Calculated properties

When PtAu in P-6m2 (+2.25% biaxial strain in the (0001) plane) is calculated with DFT-PBEsol, the volume per atom is 16.3 Å^3/atom.
We ran DFT-PBE on simple cubic Bi (at 0.5 GPa) and found that its volume per atom is 34.8 Å^3/atom. In experiments on Bi (R-3m) at ambient pressure, the volume is 35.38 Å³/atom (diffraction).
When Li2PbO2 in P212121 is calculated with HSE06@PBE, the theoretical band-gap energy is 2.89 eV.
When rocksalt PbS (+1.2% shear strain between [001] and [110]) is calculated with HSE06@PBE, the theoretical lowest direct bandgap is 0.848 eV. In experiments on unstrained PbS (rocksalt, Fm-3m), the smallest direct gap is 0.41 eV (300 K, direct).
When CrZrN2 in P4/mmm is calculated with DFT-PBEsol, the density of states within about 0.2 eV of the Fermi energy is 0.354 states/eV per atom, the average band velocity magnitude at EF is 5.783 10⁵ m/s, the spin polarization near EF is 16.93 % and the maximum spin magnetic moment on a single atom is 2.674 μB.
When 6H-ZnS (-3% uniaxial strain along [0001]) is calculated with DFT-PBE, the total (electronic + ionic) dielectric constant is 9.2. In experiments on unstrained ZnS (F-43m), the static permittivity is 8.9 (300 K, oscillator fit to infrared reflectivity).
We ran SevenNet-l3i5 (machine-learned potential) on MoSi2C3 in P3m1 (remark: without LO-TO splitting) and found that its highest-frequency Γ mode without LO–TO splitting is 858 cm-1.
We ran PET-MAD-S 1.6 (machine-learned potential) on PbSi4CGe4 in R3m and found that its lowest Γ-point phonon frequency excluding acoustic modes (imaginary reported as negative) is 27.75 cm-1.
When cubic BaTiO3 (-1% biaxial strain in the (111) plane) is calculated with DFT-PBE, the strain energy is 3.288 meV atom⁻¹ and the mean in-plane stress (negative in compression) is -3.774 GPa.
When ordered CsPbI1.5Br1.5 in Pmm2 is calculated with HSE06@PBE, the theoretical lowest direct bandgap is 1.903 eV. When CsPbI1.5Br1.5 (alloy, Pnma) is measured, the band gap is 2.17 eV (film, 295 K, optical absorption).
When Zn4P2S in P4/mmm is calculated with SevenNet-0 (machine-learned potential), the E_f is -0.04 eV atom⁻¹.
We ran PBE+D3(BJ) on AuGaSSe in Cm (-0.5% biaxial strain in the (001) plane) (remark: doubtful) and found that its density of states within about 0.2 eV of the Fermi energy is 0.218 states/eV per atom.